Computed values

Task: estimate the PBEsol result for In$_5$Co$_4$Fe [P4/mmm].
Answer: V/N 14.8 A^3/atom

Q: What does PBEsol give for MnCoY [Pmma]?
A: The calculated band gap is 0.00 eV.

Q: What does r2SCAN give for Nb2Pd4InGa [Pmmm] (+4.5% shear strain between [001] and [100])?
A: The average distance from each atom to its closest neighbor is 2.706 Å, the minimum distance from Nb to its nearest neighbors is 2.785 Å and the longest Nb bond length in the first coordination shell is 2.926 Å.

Task: estimate the TM result for HgSrAs [P$\bar{6}$m2].
Answer: enthalpy of formation -0.60 eV per atom

Task: estimate the r2SCAN result for Sn$_2$Fe$_3$ [R$\bar{3}$m].
Answer: N(E) within ~0.2 eV of E$_F$ 0.488 states/eV per atom, DOS spin polarization near E$_F$ -19.59 % and largest single-site spin moment (m$_{max}$) 2.465 μB
Experiment gives it an ordered moment of 2.02 μB (rhombohedral, for Fe, 4.2 K).

Q: What does MACE-MPA-0 (machine-learned potential) give for Co$_2$Pu [Fd$\bar{3}$m] (remark: without LO-TO splitting)?
A: The ω$_{max}$(Γ) is 244 cm⁻¹.

Task: estimate the r2SCAN result for Ga$_2$In$_3$P$_2$As$_3$ [R3m].
Answer: enthalpy of formation -0.38 eV per atom

Q: What does r2SCAN give for Ag$_3$PO$_4$ [P$\bar{4}$3n] (+2.25% (001) biaxial strain, out-of-plane dimension fixed)?
A: The strong-absorption onset (α = 10 μm⁻¹) is 4.004 eV, the reflectance at 589 nm is 12.63 %, the n(589 nm) is 2.099, the k at 589 nm is 0.068, the n(193 nm) is 1.946 and the k at 193 nm is 1.058.
In the lab, unstrained Ag3PO4 (P-43n) shows a refractive index of 1.975 (powder, at 589 nm, grain immersion in index oils).

Task: estimate the LDA result for a 2D form of NiCl$_2$.
Answer: electron affinity 5.67 eV

Q: What does PBEsol give for Fe$_3$Mn$_{13}$ [Amm2] (+2.4% isotropic strain within the (100) plane) (remark: doubtful)?
A: The longest Mn bond length in the first coordination shell is 2.535 Å and the out-of-plane strain normal to (100) is -2.524 %.

Task: estimate the MACE-MPA-0 (machine-learned potential) result for ScAgGa [P-6m2].
Answer: compression modulus 79 GPa

Q: What does SG4 give for Al$_4$Pt$_2$Ta$_2$Nb [C222] (4 GPa)?
A: The N(E) within ~0.2 eV of E$_F$ is 0.825 states/eV per atom.